## FeMoGe in P-62m, #189
PET-OMat-S (machine-learned potential) results
remark: not the ground state
energy of formation: -0.05 eV/atom

## CaSO4 in F-43m, #216
MACE-MPA-0+D3(BJ) (machine-learned potential) results
remark: without LO-TO splitting
top optical phonon: 1062 cm-1
experiment: CaSO4 (Cmcm): highest zone-centre phonon = 1160 cm⁻¹ (Raman)

## VCl2 in C2/m, #12, (001)-plane biaxial strain: +2.25%, cell clamped out of plane
optB88-vdW results
net moment: 0.00 μB/atom

## LaBi2AlO6 in R3
MACE-MPA-0 (machine-learned potential) results
volume: 14.8 Å³/atom

## Ge5Si7 in Cm, #8
DFT-PBE results
energy of formation: 0.02 eV/atom

## L21 Co2ZnGe, cell parameters taken from FeCo2Ge
DFT-PBE results
density of states within about 0.2 eV of the Fermi level: 0.654 states/eV per atom
mean Fermi velocity: 2.585 10⁵ m/s
largest spin moment on one atom: 0.035 μB

## anti-CdI2-type Ti2O in P-3m1, +0.5% biaxial strain in the (0001) plane
DFT-PBEsol results
density of states within about 0.2 eV of the Fermi level: 0.363 states/eV per atom
energy relative to the unstrained cell: 0.619 meV/atom
mean in-plane stress, positive in tension: 1.790 GPa

## CdHgSr4Ge2 in R-3m, #166, -1% (11-20) biaxial strain
DFT-PBEsol results
volume: 28.4 Å³/atom